Computed values

crystal	space group	functional	volume [Å³/atom]	measured
purple plague (AuAl2)	-	PET-OMat-S (machine-learned potential)	18.5	volume = 18.00 Å³/atom (diffraction)
NaAuB2Te4	I422	PBEsol	22.1	-
CuPt-type In0.5Al0.5P	-	PBE	23.5	-
rhombohedral KHgAs3O6	R3	LDA	18.4	-